Calculated properties

DFT-HSE06 gives LiSr2AgH6 [Fm-3m] a theoretical bandgap of 1.54 eV.

DFT-HSE06 predicts that Be(SeCN)2 [Fdd2, #43] has a theoretical bandgap of 4.44 eV.

DFT-HSE06 gives hexagonal YPO4 [P6_222, #180] a theoretical bandgap of 7.26 eV. As measured, YPO4 (I41/amd) has an optical gap of 8.55 eV (powder, 7 K, exciton peak in VUV luminescence excitation spectrum).

DFT-HSE06 gives Rb3GeOS2 [C2/m, #12] a theoretical bandgap of 3.16 eV.